At the GGA-PBEsol level, a (11-20)-oriented GaAlN$_{2}$ surface [No. 156] (4.7 Å thick film) shows an electron affinity of 3.90 eV. According to GGA-PBE, a (11-20)-oriented SiWN$_{2}$ surface [No. 156] (4.3 Å thick film) has an electron affinity of 4.13 eV. According to GGA-PBE, a (11-20)-oriented Si$_{2}$CGe surface [No. 156] (7.0 Å thick film) has an electron affinity of 4.45 eV. At the GGA-PBE level, a (110)-oriented Ba$_{2}$Te$_{3}$ surface [No. 109] (7.0 Å thick film) shows an electron affinity of 3.43 eV. At the rSCAN level, a (100)-oriented BaCu$_{2}$S$_{2}$ surface [No. 139] (7.7 Å thick film) shows an electron affinity of 3.17 eV. According to PBE+D3(BJ), a two-dimensional crystal of Janus SnSSe (2 layers thick) (remark: doubtful) has an electron affinity of 5.05 eV. At the GGA-PBE level, the (100) face of matlockite (PbFCl) [No. 129] (8.1 Å thick film) shows an electron affinity of 3.10 eV. At the GGA-PBE level, the (0001) surface of β-Ge3N4 [P63/m] (7.8 Å film) shows an electron affinity of 5.31 eV. According to GGA-PBEsol, the (010) surface of Mg2Hg2ZnTe5 [Cm] (6.8 Å film) has an electron affinity of 3.81 eV. At the GGA-PBE level, the (11-20) surface of SrGeMoO6 [P312] (10.3 Å film) shows an electron affinity of 4.92 eV. According to GGA-PBEsol, a (11-20)-oriented Al$_{3}$P$_{2}$As surface [No. 156] (3.9 Å thick film) has an electron affinity of 3.84 eV. According to r2SCAN+rVV10, the (11-20) surface of GaAlSb2 [P3m1] (4.4 Å film) has an electron affinity of 3.81 eV. According to HSE06@PBE, a two-dimensional crystal of orthorhombic germanium selenide (1 monolayer) has an electron affinity of 3.14 eV. In experiments on GeSe (Pnma), the electron affinity is 4.27 eV (ionisation energy less the band gap). At the GGA-PBE level, the (010) surface of orthorhombic BaCl2 [Pnma] (9.4 Å film) shows an electron affinity of 1.80 eV. According to GGA-PBE, a (100)-oriented MgHgZnTe$_{3}$ surface [No. 44] (8.9 Å thick film) has an electron affinity of 3.83 eV. At the HSE06@PBE level, a (10-10)-oriented 4H-silicon carbide surface (H-terminated 5.3 Å slab) shows an electron affinity of 1.52 eV. According to HSE06@PBE, a two-dimensional crystal of ZrNBr (zirconium nitride bromide) [No. 59] (2 layers thick) has an electron affinity of 3.92 eV. At the GGA-PBEsol level, a (010)-oriented InGaN$_{2}$ surface [No. 8] (6.7 Å thick film) shows an electron affinity of 4.65 eV. According to LAK, a (001)-oriented B1 lead telluride surface (12.9 Å thick film) (remark: doubtful: the k-points may have missed a band edge, or a crossing of bands) has an electron affinity of 3.10 eV. As measured, PbTe (Fm-3m) has an electron affinity of 4.6 eV (photoemission). According to GGA-PBEsol, the (11-20) surface of NaInSe2 [R-3m] (6.0 Å film) has an electron affinity of 3.75 eV. At the GGA-PBEsol level, the (100) surface of rutile GeO2 [P42/mnm] (4.4 Å film) shows an electron affinity of 5.98 eV. At the GGA-PBE level, a (110)-oriented zinc-blende gallium arsenide surface [No. 216] (10.2 Å thick film) shows an electron affinity of 4.08 eV. In the lab, it shows an electron affinity of 4.07 eV (single crystal, (110) face, photoelectric threshold minus gap). At the optB88-vdW level, a two-dimensional crystal of Ga$_{2}$TeSe [No. 156] (4 layers thick) (remark: doubtful) shows an electron affinity of 5.30 eV. At the HSE06@PBE level, a two-dimensional crystal of BiSb$_{3}$Te$_{6}$ shows an electron affinity of 4.03 eV.